## Mg-Ti-Sn compound MgTi$_2$Sn in P4/mmm, neutral Ti on the Sn site, 32-atom supercell, referenced to the pure elements
HSE06 hybrid DFT results
remark: doubtful: it includes the strain energy of another functional's geometry
defect formation energy: 2.04 eV

## Al$_2$AgCuS$_3$Te in P1
DFT (PBEsol) results
remark: doubtful
mean electronic relative permittivity: 7.499
long-wavelength refractive index (mean over directions): 2.738

## B$_6$P$_5$Sb in Cm, neutral Sb on the P site (site 4 of 5), 48-atom supercell, referenced to the pure elements
HSE06 hybrid DFT results
remark: doubtful: it includes the strain energy of another functional's geometry
defect formation energy: 2.19 eV

## GaBAs$_2$ in Fmm2, neutral Cu at an interstitial site, 32-atom supercell
DFT (PBEsol) results
calculated gap between filled and empty levels: 0.000 eV

## Ga$_3$BAs$_4$ in P1, neutral vacant As site (site 1 of 4), 32-atom supercell
r2SCAN meta-GGA results
largest shift of a host atom: 0.756 Å

## rhombohedral NdOF in R-3m, (11-20) surface, 5.9 Å film
DFT (PBEsol) results
mean distance to the nearest neighbour: 2.313 Å
distance between the film's outermost nuclei: 4.012 Å
shortest distance between two atoms: 2.232 Å

## TaNaOCl$_4$ in C2/m, atomically thin sheet, 1 ML
rev-vdW-DF2 results
energy of formation: -1.90 eV per atom

## Sn6Ge14As in P1, far pair
vdW-DF-cx results
density of states within about 0.4 eV of the Fermi level: 0.224 states/eV per atom

## Ni$_2$Ge (dinickel germanide) in P6$_3$/mmc, Pd-for-Ni substitution (11-fold site), 1-in-24 replacement
r2SCAN+rVV10 results
remark: doubtful: it includes the strain energy of another functional's geometry
substitution energy: 0.31 eV

## rubidium scandium sulfide RbScS$_2$ in R3m
r2SCAN meta-GGA results
volume: 24.4 Å³ per atom
observed: RbScS2 (R-3m): volume 23.98 Å³/atom (293 K, diffraction)

## cadmium zinc oxide CdZnO$_2$ in Cmc2$_1$
MACE-MPA-0 (machine-learned potential) results
volume: 13.5 Å³ per atom

## Pd-Ag-Cu compound Pd$_2$AgCu$_3$ in P4/mmm, (101) surface, d$_{slab}$ = 8.5 Å
DFT (PBEsol) results
surface energy: 1.84 J/m²